We ran r²SCAN on Mo<sub>3</sub>Si<sub>4</sub>Ge<sub>2</sub> [No. 5] and found that its volume is 13.9 A^3/atom.

When NiAl2 [P21/m] is calculated with EAM (force field) (remark: doubtful: it relaxed to a cell whose proportions differ from the given one's by over 8%), the volume is 14.9 A^3/atom.

We ran r²SCAN on Al<sub>2</sub>InScN<sub>4</sub> [No. 166] ((0001) in-plane biaxial strain of -2.4%) and found that its volume is 9.7 A^3/atom.

We ran PET-OMat-S (machine-learned potential) on OsLaSi<sub>3</sub> [No. 107] ((001) in-plane biaxial strain of -2%) and found that its volume is 18.0 A^3/atom.

When H<sub>4</sub>SnNI<sub>3</sub> [No. 146] is calculated with GAM, the volume is 30.4 A^3/atom.

We ran r2SCAN+SOC on Pt<sub>2</sub>NaS<sub>3</sub> [No. 166] and found that its volume is 20.6 A^3/atom.

When AgCa<sub>2</sub>LiF<sub>6</sub> [No. 146] is calculated with r2SCAN+D4, the volume is 14.0 A^3/atom.

When thortveitite-type In<sub>2</sub>Ge<sub>2</sub>O<sub>7</sub> [No. 12] is calculated with SCAN+rVV10, the volume is 12.9 A^3/atom. As measured, it has a volume of 12.54 Å³/atom (diffraction).

We ran HSE on Ag2InO4 [I41/a] and found that its volume is 12.0 A^3/atom.

When Al<sub>4</sub>AuSi [No. 123] is calculated with r²SCAN, the volume is 17.9 A^3/atom.

When WSTe [No. 164] is calculated with optB88-vdW, the volume is 22.4 A^3/atom.

We ran HISS on Ga4N2PAs [I-42m] and found that its volume is 15.6 A^3/atom.

We ran HSE on Cs2RbTlCl4 [I4/mmm] (-1% uniaxial strain along [001]) and found that its volume is 39.6 A^3/atom.

When cinnabar-type CdTe ((10-10) in-plane biaxial strain of +1.2%) is calculated with Stillinger-Weber (force field), the volume is 32.9 A^3/atom. In experiments on unstrained CdTe (F-43m), the volume is 34.01 Å³/atom (diffraction).

We ran r²SCAN on MoHfGe [No. 62] (uniaxial [010] strain of +1%) and found that its volume is 17.1 A^3/atom.

When Ba2CdO3 [Immm] is calculated with MACE-MPA-0 (machine-learned potential), the volume is 19.0 A^3/atom.